DFT results

With DFT-LDA, we obtain for a 2D sheet of gallium(II) sulfide (GaS) [P-6m2] (layer count 2) an ionization potential of 5.90 eV. In the lab, GaS (P63/mmc) shows an ionisation energy of 6.5 eV (ultraviolet photoemission in ultrahigh vacuum).
Calculations on ZnGeCSe [R3m] with GGA-PBE (remark: doubtful) yield a density of states within about 0.2 eV of the Fermi level of 0.030 states/eV per atom.
With r²SCAN, we obtain for YScInN3 [Pmmm] (remark: doubtful: it includes the strain energy of another functional's geometry) a formation energy of -1.34 eV per atom.
Calculations on ScInAlGaN4 [Imma] with r²SCAN yield a calculated band gap of 2.51 eV.
Calculations on a 2D sheet of ordered SnS0.5Se1.5 [Cm] (layer count 2) with PBE+D3(BJ) yield a cleavage energy of 0.36 J/m².
Calculations on CaBa2B2O6 [C2/m] with PBE+D3(BJ) (remark: doubtful: it includes the strain energy of another functional's geometry) yield a formation energy of -3.01 eV per atom.
With PET-OMat-S (machine-learned potential), we obtain for Al2Ga2As3P [Fmm2] a volume of 22.9 Å³ per atom.
With HSE, we obtain for a sheet of InS an electron affinity of 3.98 eV.
With PET-OMat-S (machine-learned potential), we obtain for iron selenide (FeSe) [P4/nmm] (remark: doubtful: it includes the strain energy of another functional's geometry) a formation energy of -0.27 eV per atom. Measurements on it find a formation enthalpy of -75.3 kJ/mol (298 K).
Calculations on the v_Se^× defect (site 3 of 3) in ordered PtS0.5Se1.5 [Pm] (24 atoms per supercell) with PBE+D3(BJ) yield a mean outward shift of the defect site's first shell of neighbours of -0.011 Å and a largest shift of a host atom of 0.094 Å.
With HSE06@PBE, we obtain for a (11-20)-oriented surface of ZnCdSSe [P3m1] (4.1 Å slab) a calculated band gap of 3.46 eV. In the lab, Cd0.5Zn0.5S0.5Se0.5 (wurtzite, P63mc) shows a band gap of 2.45 eV (film, 300 K, optical transmission).
Calculations on a (0001)-oriented surface of CuAl2 [P-3m1] (18.7 Å slab) with DFT-LDA yield a calculated band gap of 0.00 eV. In the lab, bulk CuAl2 (CuAl2 type, I4/mcm) shows a band gap of 0 eV (a metal, no gap).
Calculations on the Se_Ga^× defect in a sheet of gallium selenide (GaSe) (in the gallium-rich limit, using a cell of 64 atoms) with DFT-LDA (remark: doubtful: it includes the strain energy of another functional's geometry) yield a formation energy of 3.68 eV.
With GGA-PBE, we obtain for lithium sulfide (Li2S) [Immm] (+3.6% biaxial strain in the (110) plane) a lattice constant a of 3.994 Å, a lattice constant b of 4.177 Å and a lattice constant c of 5.907 Å.
With DFT-LDA, we obtain for PtVSSe3 [Pm] a largest spin moment on one atom of 0.875 μB.
With PET-OMAD-S (machine-learned potential), we obtain for In5P3Sb2 [Imm2] an elastic Debye temperature of 232.0 K.
With PET-OMat-S (machine-learned potential), we obtain for Sn3CuAu2 [P-31m] an elastic constant C44 of 25.35 GPa and a Poisson's ratio (Hill average) of 0.366.
With GGA-PBE, we obtain for Ca2Rb4CsAs3 [I4/mmm] a formation energy of -0.54 eV per atom.
With PET-OMat-S (machine-learned potential), we obtain for the Au_Pt^× defect in AuPt [R-3m] (in the gold-rich limit, using a cell of 32 atoms) a formation energy of 0.04 eV.
With GGA-PBE, we obtain for a slab cut parallel to the (110) plane of indium arsenide (InAs) (~11 Å thick) an ionization potential of 4.83 eV.
Calculations on a sheet of Bi5SbSeTe8 [Cm] (1 layer) with PBE+D3(BJ) yield a mean distance to the nearest neighbour of 3.050 Å, a height between the outermost atoms of 7.556 Å, a lattice constant a of 4.295 Å and a lattice constant b of 22.34 Å.
With GGA-PBE, we obtain for Ti3Mo3Al2C4 [P3m1] a lattice constant a of 3.048 Å and a lattice constant c of 18.70 Å.
With optB88-vdW, we obtain for MoTi2HfN2 [C2] a calculated band gap of 0.00 eV.
Calculations on a (11-20)-oriented surface of ordered Sn0.25Ge0.75 [P3m1] (H-terminated 8.4 Å slab) with DFT-LDA yield a surface energy relative to the bulk and H2 molecules of 0.183 J/m².